crystal, symmetry, system, experiment, theory, remark, result
Zn3Pb2MgSe6, #157, -, -, LDA, -, density 5.811 g/cm³; mean distance to the nearest neighbour 2.506 Å; lattice constant a 7.006 Å; lattice constant c 7.453 Å; mean distance from the Pb site to its 4 nearest neighbours 2.869 Å
MnSe2, #205, "(001) biaxial strain, ε = +3%", -, PBEsol, not the ground state, volume 17 Å³/atom
bct In, -, -, "C11 = 44.5 GPa (single crystal, 293 K), C12 = 39.5 GPa (single crystal, 293 K), C13 = 41.5 GPa (body-centered tetragonal, single crystal, 298 K, adiabatic), C33 = 44.4 GPa (single crystal, 293 K)", r2SCAN, -, density of states within about 0.2 eV of the Fermi level 0.430 states/eV per atom; mean Fermi velocity 15.73 10⁵ m/s; elastic constant C11 47.87 GPa; elastic constant C12 38.64 GPa; elastic constant C13 39.55 GPa; elastic constant C33 47.09 GPa
MgSrF4, #123, -, "MgSrF4 (P21): volume = 13.20 Å³/atom (150 K, diffraction)", r2SCAN, -, volume 13 Å³/atom
AuNa5O2S, #123, "(001) biaxial strain, ε = -0.8%", -, PBE, -, "hole mass (harmonic mean over directions) 1.488 m_e; energy relative to the unstrained cell 0.701 meV/atom; mean in-plane stress, positive in tension -0.581 GPa"
Zn2MgO3, #9, under uniaxial strain of -3% in the [001] direction, -, optB88-vdW, -, mean electron effective mass 0.25 m_e
Sn2HfSiO8, #65, "biaxially strained by +3% in the (001) plane, cell otherwise fixed", -, PBEsol, -, computed band gap 1.7 eV
Cd4S3Se, #215, "+2% [110] uniaxial strain, lateral dimensions fixed", -, PBE, -, mean distance to the nearest neighbour 2.602 Å; shortest distance from Cd to its first shell of neighbours 2.591 Å; longest distance from Cd to its first shell of neighbours 2.681 Å
Cs3RbFeO3, P-1, -, -, PBE+U, -, net magnetic moment 0.5 μB/atom
W4BS, I-4m2, -, -, PET-MAD-S 1.6 (machine-learned potential), -, lowest optical phonon at the zone centre (negative if imaginary) -97.11 cm⁻¹
SnNiLa2O6, #123, under 6 GPa, -, rev-vdW-DF2, -, computed band gap 0.0 eV
ZrCl, -, "2D slab, under an in-plane biaxial strain of -0.8%", -, PBEsol, without LO-TO splitting, highest zone-center phonon frequency 305 cm-1
wurtzite InP, P63mc, -, "InP (F-43m): shear modulus = 34 GPa, Young's modulus = 86 GPa; InP (P63mc): hole mass = 0.25 m_e (nanostructure, in the basal plane, magneto-photoluminescence up to 29 T)", PBEsol, -, hole mass (harmonic mean over directions) 0.145 m_e; shear modulus (Hill average) 31.91 GPa; Young's modulus (Hill average) 82.57 GPa; elastic constant C11 113.0 GPa; elastic constant C12 48.96 GPa
Au2BaSe2, #139, -, -, LDA, -, formation energy -0.7 eV/atom
Ni3Pt3CoFe, #115, -, -, r2SCAN, -, density of states within about 0.2 eV of the Fermi level 0.705 states/eV per atom; spin polarisation near the Fermi level -62.31 %; largest spin moment on one atom 3.299 μB
Nb2Mo2SSe7, P3m1, -1% biaxial strain in the (0001) plane, -, PBE+D3(BJ), -, volume 20 Å³/atom